formula & space group & system & expt. & functional & result \\
\hline
ordered Sc$_{0.875}$In$_{0.125}$N & C2/m, monoclinic & Hf dopant on a Sc site (site 4 of 4), 1/21 substitution & - & PBE & a 10.63 Å; b-axis length 3.213 Å; lattice constant c 11.12 Å; mean dopant–neighbour distance over the 6 closest atoms 2.225 Å; lattice volume change on a per-atom basis 0.076 % \\
ordered GaSe$_{0.75}$S$_{0.25}$ & P3m1, trigonal & ε$_{biaxial}$ = -2.4%, strain plane (0001) & - & PBE+D3(BJ) & a 3.639 Å; lattice constant c 16.01 Å \\
Pt$_3$Pd$_2$Ni$_3$Si$_4$ & Pm, monoclinic & Ge dopant on a Si site (next to 2 Ni, 1 Pd and 4 Pt), 1/8 substitution & - & PBE & a 6.375 Å; b-axis length 3.570 Å; lattice constant c 7.219 Å; mean dopant–neighbour distance over the 7 closest atoms 2.496 Å; lattice volume change on a per-atom basis 1.120 % \\
In$_2$Al$_3$As$_4$Sb & Cm, monoclinic & Te dopant on an As site (site 4 of 4), 1/12 substitution & - & PBE & a 7.453 Å; b-axis length 4.301 Å; lattice constant c 17.55 Å; mean dopant–neighbour distance over the 4 closest atoms 2.795 Å; lattice volume change on a per-atom basis 2.643 % \\
Hf$_3$Ti$_3$NiAl$_2$ & Amm2, orthorhombic & - & - & PBEsol & a 3.168 Å; b-axis length 13.14 Å; lattice constant c 7.572 Å; theoretical density 8.344 g/cm^3; average nearest-neighbour interatomic distance 2.658 Å; Hf–neighbour distance averaged over the 2 closest atoms 2.650 Å \\
YAl$_3$O$_6$ & R3, rhombohedral & Ge dopant on an Al site (site 1 of 3), 16.7% Ge substitution & - & r²SCAN & a 5.041 Å; lattice constant c 13.96 Å; mean dopant–neighbour distance over the 6 closest atoms 2.172 Å; lattice volume change on a per-atom basis 6.883 % \\
Bi$_2$O$_2$Te & I4/mmm, tetragonal & - & a = 3.98, c = 12.7 Å (tetragonal layered) & LDA & a 3.942 Å; lattice constant c 12.52 Å; theoretical density 9.862 g/cm^3; average nearest-neighbour interatomic distance 2.532 Å; closest atom–atom distance 2.321 Å \\
zinc-blende GaAs & F-43m, cubic & Ge dopant on a Ga site, 1/16 substitution & - & PBEsol & a 5.684 Å; mean dopant–neighbour distance over the 4 closest atoms 2.500 Å; lattice volume change on a per-atom basis 1.181 % \\
K$_2$Sb$_2$Al$_2$O$_7$ & P-3m1, trigonal & Sn dopant on a Sb site, 1/4 substitution & - & r²SCAN & a 5.684 Å; lattice constant c 8.050 Å; mean dopant–neighbour distance over the 3 closest atoms 1.956 Å; lattice volume change on a per-atom basis 1.095 % \\
LaYO$_3$ & P3m1, trigonal & N dopant on an O site (site 7 of 9), 11.1% N substitution & - & PBEsol & a 3.784 Å; lattice constant c 17.75 Å; mean dopant–neighbour distance over the 4 closest atoms 2.300 Å; lattice volume change on a per-atom basis 0.307 % \\
antiperovskite Ti3InC & Pm-3m & Ta substituting for Ti, 16.7% Ta & - & PBEsol & a 4.216 Å; mean dopant–neighbour distance over the 2 closest atoms 2.158 Å; lattice volume change on a per-atom basis 1.170 % \\
Na2HgO2 & I4/mmm & Li substituting for Na, 1 in 10 & - & PBE & a 3.438 Å; lattice constant c 13.41 Å; mean dopant–neighbour distance over the 5 closest atoms 2.327 Å; lattice volume change on a per-atom basis -2.344 % \\
CuGaO$_2$ & R3m, rhombohedral & - & CuGaO2 (R-3m): density 6.034 g/cm³ (X-ray) & rev-vdW-DF2 & a 3.104 Å; lattice constant c 33.92 Å; theoretical density 5.817 g/cm^3; average nearest-neighbour interatomic distance 1.902 Å; average layer-to-layer distance 11.31 Å \\
Tl3AsS3 & R3m & Te substituting for As, 1 in 4 & - & PBEsol & a 9.437 Å; lattice constant c 6.992 Å; mean dopant–neighbour distance over the 3 closest atoms 2.420 Å; lattice volume change on a per-atom basis 0.430 % \\
γ-Ge$_3$N$_4$ & Fd-3m, cubic & In dopant on a Ge site (4-fold site), 1/12 substitution & - & PBE & a 8.409 Å; mean dopant–neighbour distance over the 4 closest atoms 2.093 Å; lattice volume change on a per-atom basis 3.561 % \\
In$_2$GaAs$_2$Sb & P3m1, trigonal & - & - & PBEsol & a 4.304 Å; lattice constant c 10.60 Å; theoretical density 5.575 g/cm^3; average nearest-neighbour interatomic distance 2.585 Å; closest atom–atom distance 2.469 Å \\
BN & F-43m & - & a = 3.618 Å (zincblende), density 3.43 g/cm³ (c-BN, diamond-like) & r²SCAN & a 3.613 Å; theoretical density 3.494 g/cm^3; average nearest-neighbour interatomic distance 1.565 Å; closest atom–atom distance 1.565 Å \\
Al$_3$AsSb$_2$ & P3m1, trigonal & Te dopant on an As site (site 1 of 2), 12.5% Te substitution & - & PBEsol & a 4.269 Å; lattice constant c 20.89 Å; mean dopant–neighbour distance over the 4 closest atoms 2.756 Å; lattice volume change on a per-atom basis 1.345 % \\
Fe & I4/mmm, tetragonal & - & - & PBE & a 2.418 Å; lattice constant c 3.686 Å \\
Al$_2$InGaP$_3$As & Cm, monoclinic & Cd dopant on an Al site (next to 2 As and 2 P), 1/12 substitution & - & PBE & a 13.41 Å; b-axis length 4.001 Å; lattice constant c 6.960 Å; mean dopant–neighbour distance over the 4 closest atoms 2.563 Å; lattice volume change on a per-atom basis 0.818 % \\
t-barium tetrafluorostannate & - & - & a = 4.352 Å (298 K, neutron powder diffraction), density 5.15 g/cm³ (tetragonal, X-ray density) & PBE+D3(BJ) & a 4.395 Å; theoretical density 5.250 g/cm^3; average nearest-neighbour interatomic distance 2.343 Å \\
AuCu$_3$Sn$_4$ & P2/m, monoclinic & - & - & PBE & a 5.211 Å; b-axis length 4.256 Å; lattice constant c 7.382 Å \\
ordered Zr$_{0.5}$Ti$_{0.5}$Si & Pmn2$_1$, orthorhombic & - & - & PBE & a 3.729 Å; b-axis length 6.769 Å; lattice constant c 5.182 Å; theoretical density 4.958 g/cm^3; average nearest-neighbour interatomic distance 2.546 Å; closest atom–atom distance 2.445 Å \\
TiNbSi$_4$ & F222, orthorhombic & Zr dopant on a Ti site, 16.7% Zr substitution & - & LDA & a 4.784 Å; b-axis length 8.233 Å; lattice constant c 8.548 Å; mean dopant–neighbour distance over the 14 closest atoms 2.859 Å; lattice volume change on a per-atom basis 1.384 % \\
ZnSiN$_2$ & P3m1, trigonal & In dopant on a Si site, (0001) biaxial strain ε$_∥$ = -0.75% (ordered-cell indexing), 11.1% In & - & PBEsol & a 3.021 Å; lattice constant c 5.285 Å; mean dopant–neighbour distance over the 4 closest atoms 2.139 Å; lattice volume change on a per-atom basis 1.094 % \\
ordered MoSe$_{0.5}$Te$_{1.5}$ & P3m1, trigonal & As dopant on a Te site (site 1 of 3), 1/12 substitution & - & rev-vdW-DF2 & a 3.477 Å; lattice constant c 13.43 Å; mean dopant–neighbour distance over the 3 closest atoms 2.530 Å; lattice volume change on a per-atom basis -2.565 % \\
Ge3Si & P-4m2 & - & - & PBE & a 4.019 Å; lattice constant c 5.686 Å \\
NiSi$_2$ & Fm-3m, cubic & Co dopant on a Ni site, 1/8 substitution & - & LDA & a 5.338 Å; mean dopant–neighbour distance over the 8 closest atoms 2.286 Å; lattice volume change on a per-atom basis -1.124 % \\
hexagonal FeSe & P6$_3$/mmc, hexagonal & - & a = 3.644, c = 5.97 Å (beta, NiAs (B8) type, Se-excess solid solution range, X-ray diffraction), density 6.7 g/cm³ (hexagonal, 298 K) & PBE & a 3.827 Å; lattice constant c 5.019 Å; theoretical density 7.032 g/cm^3; average nearest-neighbour interatomic distance 2.525 Å; closest atom–atom distance 2.510 Å \\
fluorite-type Al$_2$Cu & - & - & - & PBEsol & a 5.721 Å \\
α-Ga$_2$O$_3$ & - & - & a = 4.982, c = 13.433 Å (α (corundum)) & r²SCAN & a 4.985 Å; lattice constant c 13.44 Å \\
YSc$_2$N$_3$ & C2/m, monoclinic & - & - & PBE & a 5.699 Å; b-axis length 9.875 Å; lattice constant c 5.693 Å; theoretical density 4.856 g/cm^3; average nearest-neighbour interatomic distance 2.287 Å; cell angle beta (conventional cell) 109.5 ° \\